| crystal | symmetry | case | method | remark | result | experiment |
|---|---|---|---|---|---|---|
| Ti$_2$PbO$_2$ | I4/mmm | - | r²SCAN | - | mean density of states in a window of roughly ±0.4 eV centred on E$_F$ 0.649 states/eV per atom; spin polarization around the Fermi energy 69.57 %; maximum zone-centre vibrational frequency of the computational cell 607.1 cm-1; largest atomic spin magnetic moment 0.560 μ_B | - |
| wurtzite BP | P63mc | -0.8% uniaxial strain along [11-20] | r²SCAN | - | lowest zone-center optical phonon frequency (negative if imaginary) 224.8 cm-1 | - |
| NbMoSi$_4$C$_6$ | Pmm2 | - | r²SCAN | without LO-TO splitting | highest phonon wavenumber at q = 0 (without LO–TO splitting) 868 cm-1 | - |
| TaMo5 | Cmmm | at 5 GPa | HSE06 | - | calculated band gap E$_g$ 0.0 eV | - |
| BaZnO$_2$ (barium zincate) | P3$_1$21 | - | r2SCAN+D3(BJ) | - | lowest zone-center optical phonon frequency (negative if imaginary) 77.24 cm-1; direction-averaged optical dielectric constant 3.880; directionally averaged long-wavelength refractive index 1.970; Δn (n$_e$ − n$_o$) 0.011 | - |
| MgSn$_5$ | Cmmm | - | r²SCAN | - | mean density of states in a window of roughly ±0.2 eV centred on E$_F$ 0.454 states/eV per atom | - |
| Pt$_4$NbW$_3$ | I4/mmm | - | r2SCAN+D3(BJ) | - | ΔH$_f$ -0.3 eV atom⁻¹ | - |
| Cs$_2$Cu$_2$Cl$_2$IBr | Amm2 | - | r2SCAN+D4 | doubtful | m$_h$* (harmonic average over directions) 3.502 m_0 | - |
| PbHg3SeTe3 | R3m | - | PET-OMat-S (machine-learned potential) | - | mean atomic volume 38 Å³/atom | - |
| MgLa$_2$SnO$_6$ | R$\bar{3}$ | under uniaxial strain of +2.4% in the [0001] direction | HSE06 | without LO-TO splitting | highest phonon wavenumber at q = 0 (without LO–TO splitting) 680 cm-1 | unstrained MgLa2SnO6 (P21/c): highest zone-centre phonon = 668.6 cm⁻¹ (powder, Raman) |
| TaRuCo | P6$_3$/mmc | - | PBEsol | - | ΔH$_f$ -0.3 eV atom⁻¹ | - |
| YHfSb | P4/nmm | - | PBEsol | - | mean atomic volume 24 Å³/atom | - |
| Mo$_2$PtAu | Cmmm | keeping the Nb$_2$PtAu lattice | PBEsol | - | mean density of states in a window of roughly ±0.2 eV centred on E$_F$ 1.003 states/eV per atom; mean Fermi velocity ⟨v$_F$⟩ 3.455 10⁵ m/s; direction-averaged Drude plasma frequency 5.656 eV; mean ρ$_0$ × λ over crystal directions 7.543 10⁻¹⁶ Ω m² | - |
| Sr2ScAlO6 | Fm-3m | - | MACE-MPA-0 (machine-learned potential) | - | ΔH$_f$ -2.9 eV atom⁻¹ | - |
| Mg$_2$Hg$_2$ZnS$_5$ | R3m | - | r²SCAN | - | lowest zone-center optical phonon frequency (negative if imaginary) 19.92 cm-1 | - |
| Pb4CdS3Se2 | I4mm | - | LDA | - | calculated band gap E$_g$ 0.0 eV | - |